Calculated properties

| formula | symmetry | functional | average volume per atom [Å³/atom] | measured |
|---|---|---|---|---|
| TiRuO4 | Cmmm | PBEsol | 10 | - |
| CoNiSi2 | Pmc21 | PBE | 12 | - |
| ordered In0.4Al0.6Sb | R3m | MACE-MPA-0 (machine-learned potential) | 32 | - |
| ordered BaTe0.5S0.5 | P4/mmm | SevenNet-l3i5 (machine-learned potential) | 39 | - |
| Mg3Sn2SiN6 | P31m | PET-OMat-S+D3(BJ) (machine-learned potential) | 13 | - |
| RuPtAuCu | Pmm2 | PBE | 15 | - |
| 1T-PdTe2 | - | PBEsol | 24 | volume = 23.90 Å³/atom (113 K, diffraction) |
| Ba3Ta2O8 | R-3m | PBE | 18 | - |
| Ga3Al2AsSb4 | Imm2 | SevenNet-0 (machine-learned potential) | 29 | - |
| HfZrGeSiO8 | Pm | SevenNet-l3i5+D3(BJ) (machine-learned potential) | 11 | - |
| InGa5N6 | Cm | PBE | 12 | - |
| ordered AgMg1.5Zn0.5 | P6_3/mmc | LDA | 17 | - |
| TaSbO5 | Pm | PET-MAD-S 1.6 (machine-learned potential) | 14 | - |
| orthorhombic tridymite (SiO2) | C222_1 | PBE | 16 | volume = 15.08 Å³/atom (diffraction) |
| Y2GeI2 | C2/m | PBE+D3(BJ) | 32 | - |
| Ga4Te2SeS | P3m1 | PBE+D3(BJ) | 27 | - |